Simulation summary

* Mn2RuAl3 (space group P4/mmm): r2SCAN meta-GGA (remark: doubtful) bulk modulus B_0 132 GPa
* TaNbNi (space group Ima2): DFT-LDA (remark: doubtful: it includes the strain energy of another functional's geometry) E_form -0.19 eV atom⁻¹
* AlMoNbTi (space group P4mm, no. 99), applied [001]–[110] shear of +3.6%: SevenNet-0 (machine-learned potential) E(ε) − E(0) 2.943 meV per atom, shear stress 1.588 GPa
* ZnSnSe₂ (space group R3m, no. 160): DFT-LDA elastic constant C33 40.42 GPa, elastic constant C44 10.83 GPa, ν (Hill average) 0.272
* MgAgAs-type PtTiGe, +1% axial strain in the [001] direction: r2SCAN meta-GGA E(ε) − E(0) 0.628 meV per atom, σ (uniaxial, tension positive) 1.208 GPa
* Zn₂F₃I (space group Cm, no. 8): rVV10 cell volume per atom 21.8 Å³/atom
* tetragonal Pt₂Si: rev-vdW-DF2 cell volume per atom 15.8 Å³/atom; vs expt.: volume 15.49 Å³/atom (diffraction)
* VTi₅CN₅ (space group P3m1, no. 156): DFT (PBEsol) cell volume per atom 9.2 Å³/atom
* MoHg₃N₄ (space group Pmn2₁, no. 31): r2SCAN meta-GGA hole effective mass m_h* harmonically averaged over directions 1.247 m_0
* Cd₂MgS₂Te (space group P3m1, no. 156), 6 GPa: mBEEF computed band gap 0.89 eV
* PtTiY (space group P4/nmm, no. 129): DFT-LDA E_form -0.83 eV atom⁻¹
* ordered AgInSe₁.₅S₀.₅ (space group Pm, no. 6), -1% axial strain in the [010] direction: LAK mean density of states in a window of roughly ±0.2 eV centred on E_F 0.033 states/eV per atom
* half-Heusler CoTiSb: r2SCAN meta-GGA lattice constant a 5.853 Å, D_calc 7.572 g/cm^3, mean nearest-neighbor separation 2.534 Å, smallest first-neighbour distance of cobalt 2.534 Å, maximum first-shell bond length around cobalt 2.534 Å; vs expt.: a = 5.883 Å (C1b half-Heusler, X-ray powder diffraction)
* La₄O (space group Pm3̄m, no. 221), (110) biaxial strain, ε = -1.6%: WC mean density of states in a window of roughly ±0.2 eV centred on E_F 1.086 states/eV per atom
* ScPdAg (space group Cmcm), +4.5% shear strain between [010] and [100]: PET-MAD-S 1.6 (machine-learned potential) (remark: without LO-TO splitting) ω_max(Γ) 227 cm⁻¹
* CrZnF₆ (space group R3̄, no. 148): r2SCAN+rVV10 computed band gap 0.64 eV